Compound	Symmetry	Case	Theory	Remark	net spin moment [μB/atom]	experimental value
V₂CoCuO₇	C2	-	r2SCAN	-	0.00	-
Fe₂BiTiO₆	R3	uniaxial strain ∥ [0001]: -2.4%	PBEsol	-	0.00	-
Ni₂MnRb₄O₆	C2/m	-	PBE+U	-	0.54	-
cubic perovskite RuBaO₃	Pm-3m	-	optB86b-vdW	doubtful	0.25	saturation moment per atom = 0.16 μB (3C cubic perovskite)
MoWV₂Te₈	P3m1	-	revTPSS	-	0.15	-
FeCr₂InO₄Br₄	-	2D sheet, fixed InCr₂FeO₄Cl₄ cell	HSE06	-	0.92	-
D03 Fe₃Si	-	under 20 GPa	PBEsol	-	1.02	Fe3Si (D0_3 (AlFe3 type), Fm-3m) at ambient pressure: saturation moment per atom = 1.21 μB (6.5 K)
PbTiNi₄O₈	F-43m	-	PBEsol	not the ground state	0.55	-
MnFe₃	R-3m	-	WC	-	1.68	-
V₅B₂As	I4/mcm	-	PBE	-	0.00	-
ZnMnTe₂	R3m	-	LDA	not the ground state	1.18	-
ReVSe₄	P-6m2	under 1.5 GPa	LDA	-	0.00	-